DFT results

When Fe2 Ni2 Pd5 Si1 (P4/mmm, #123) is calculated with OFR2, the density of states within about 0.2 eV of the Fermi level is 0.987 states/eV per atom, the spin polarisation near the Fermi level is -66.47 % and the largest spin moment on one atom is 3.021 μB. When Ga1 Rh8 (I4/mmm, #139) is calculated with DFT-PBEsol, the density of states within about 0.2 eV of the Fermi level is 1.509 states/eV per atom. We ran DFT-r2SCAN on Al4 Co1 Ru2 (R-3m, #166) and found that its density of states within about 0.2 eV of the Fermi level is 0.491 states/eV per atom, its shear modulus (Hill average) is 68.66 GPa, its Young's modulus (Hill average) is 181.3 GPa, its elastic constant C11 is 277.9 GPa, its elastic constant C12 is 126.9 GPa and its elastic constant C13 is 105.4 GPa. When Cd2LuPt (Cmcm) (on the lattice of Cd2LaPt) is calculated with GAM, the density of states within about 0.2 eV of the Fermi level is 0.476 states/eV per atom. We ran DFT-HSE06 on Dy1 Li2 Pb1 (Fm-3m, #225) (in the DyPd2Pb lattice) and found that its density of states within about 0.2 eV of the Fermi level is 0.982 states/eV per atom, its spin polarisation near the Fermi level is -88.76 % and its largest spin moment on one atom is 4.143 μB. When C3 Si1 Ta3 V1 (R3m, #160) is calculated with DFT-r2SCAN, the density of states within about 0.2 eV of the Fermi level is 0.517 states/eV per atom. We ran DFT-PBEsol on Na1 O2 Sm1 (R-3m, #166) and found that its density of states within about 0.2 eV of the Fermi level is 1.603 states/eV per atom, its mean Fermi velocity is 0.509 10⁵ m/s, its spin polarisation near the Fermi level is 99.84 % and its largest spin moment on one atom is 5.013 μB. When Co3 Fe4 Pt2 (Imm2, #44) is calculated with DFT-PBEsol, the density of states within about 0.2 eV of the Fermi level is 0.845 states/eV per atom, the spin polarisation near the Fermi level is -53.23 % and the largest spin moment on one atom is 2.801 μB. We ran DFT-HSE06 on Co4 Fe2 Mn1 Ni2 (P3m1, #156) and found that its density of states within about 0.2 eV of the Fermi level is 0.298 states/eV per atom, its spin polarisation near the Fermi level is -35.17 % and its largest spin moment on one atom is 3.569 μB. When Hf2 S6 V1 (R-3, #148) is calculated with PBEsol+SOC, the density of states within about 0.2 eV of the Fermi level is 0.493 states/eV per atom, the largest spin moment on one atom is 1.036 μB and the largest orbital moment on one atom, in size is 0.013 μB. When Mn1 Te4 Ti1 (C2/m, #12) (P = 6 GPa) is calculated with r2SCAN+rVV10, the density of states within about 0.2 eV of the Fermi level is 0.378 states/eV per atom, the spin polarisation near the Fermi level is 51.57 % and the largest spin moment on one atom is 3.555 μB. When As2 Ca1 Pd2 Sc1 (P-3m1, #164) (in the CaLaPd2As2 lattice) is calculated with DFT-PBEsol, the density of states within about 0.2 eV of the Fermi level is 0.555 states/eV per atom. We ran LDA (VWN) on Al5N3As2 (R3m) (on the lattice of Ga5N3As2) and found that its density of states within about 0.2 eV of the Fermi level is 0.151 states/eV per atom. We ran DFT (LDA) on Ca2Au4GaGe3 (P-4m2) and found that its density of states within about 0.2 eV of the Fermi level is 0.417 states/eV per atom. We ran WC on RbKSc2Sb2O (I4mm) and found that its density of states within about 0.2 eV of the Fermi level is 0.062 states/eV per atom. When Na2Cu2CrTe4 (C2/m) is calculated with DFT (LDA), the density of states within about 0.2 eV of the Fermi level is 0.325 states/eV per atom, the spin polarisation near the Fermi level is 15.95 % and the largest spin moment on one atom is 3.282 μB. When As2 B1 In2 P1 (Imm2, #44) is calculated with revTPSS, the density of states within about 0.2 eV of the Fermi level is 0.060 states/eV per atom. We ran vdW-DF3-opt2 on Ca2Ni6SnC (R-3m) (+2.4% biaxial strain in the (0001) plane) (remark: doubtful: the average over energy may be far from the value at the Fermi level itself, and can even change the other way) and found that its density of states within about 0.2 eV of the Fermi level is 0.574 states/eV per atom. We ran rSCAN on Co4 Pd1 Ru3 (P-6m2, #187) (remark: not the ground state) and found that its density of states within about 0.2 eV of the Fermi level is 0.892 states/eV per atom, its spin polarisation near the Fermi level is 10.90 % and its largest spin moment on one atom is 1.864 μB. When TaSi3C4 (Amm2) (at 3 GPa) is calculated with DFT-r2SCAN, the density of states within about 0.2 eV of the Fermi level is 0.234 states/eV per atom. We ran DFT (LDA) on Ga1 Mo1 O2 (R-3m, #166) and found that its density of states within about 0.2 eV of the Fermi level is 0.372 states/eV per atom and its mean Fermi velocity is 6.053 10⁵ m/s. We ran N12 on Ca1 Pt3 Y2 (P4/mmm, #123) (in the CaSc2Pt3 lattice) and found that its density of states within about 0.2 eV of the Fermi level is 0.438 states/eV per atom. When Cr1 Mn1 V2 (Fm-3m, #225) is calculated with SOGGA11, the density of states within about 0.2 eV of the Fermi level is 0.689 states/eV per atom, the mean Fermi velocity is 3.994 10⁵ m/s, the shear modulus (Hill average) is 89.15 GPa, the Young's modulus (Hill average) is 232.6 GPa, the elastic constant C11 is 378.9 GPa and the elastic constant C12 is 108.5 GPa. When C4 Ta2 V1 W1 (R-3m, #166) is calculated with SCAN, the density of states within about 0.2 eV of the Fermi level is 0.346 states/eV per atom. When Cr8 Ru1 (I4/mmm, #139) is calculated with DFT-r2SCAN, the density of states within about 0.2 eV of the Fermi level is 0.883 states/eV per atom. We ran DFT-r2SCAN on Fe3Pt (Pm-3n) (spins parallel) and found that its density of states within about 0.2 eV of the Fermi level is 0.546 states/eV per atom, its spin polarisation near the Fermi level is -52.59 % and its largest spin moment on one atom is 3.049 μB. In the lab, Fe3Pt (Pm-3m) shows an ordered moment of 2.7 μB (for Fe). We ran r2SCAN-L on Ba1 Cu1 Zn2 (Cmcm, #63) (remark: doubtful: the average over energy may be far from the value at the Fermi level itself, and can even change the other way) and found that its density of states within about 0.2 eV of the Fermi level is 0.491 states/eV per atom. We ran rSCAN on K2RuCl6 (P-3m1) and found that its density of states within about 0.2 eV of the Fermi level is 0.467 states/eV per atom, its spin polarisation near the Fermi level is -100 % and its largest spin moment on one atom is 1.359 μB. We ran HISS on C2 Se1 Sn4 Te1 (P-6m2, #187) (P = 3 GPa) and found that its density of states within about 0.2 eV of the Fermi level is 0.266 states/eV per atom. When Bi1 O2 Y2 (I4/mmm, #139) (P = 5 GPa) is calculated with HLE17, the density of states within about 0.2 eV of the Fermi level is 0.127 states/eV per atom. We ran DFT-r2SCAN on AgCo4Ni3 (P3m1) (-1.5% biaxial strain in the (0001) plane) and found that its density of states within about 0.2 eV of the Fermi level is 0.913 states/eV per atom, its spin polarisation near the Fermi level is -69.39 %, its largest spin moment on one atom is 1.877 μB, its energy relative to the unstrained cell is 7.207 meV/atom and its mean in-plane stress, positive in tension is -6.816 GPa. When Ba1 Ni1 Pb2 (Cmcm, #63) (uniaxially strained by +1% along [100], zero transverse strain) is calculated with DFT-HSE06, the density of states within about 0.2 eV of the Fermi level is 0.516 states/eV per atom, the energy relative to the unstrained cell is 0.647 meV/atom and the uniaxial stress, positive in tension is 0.687 GPa.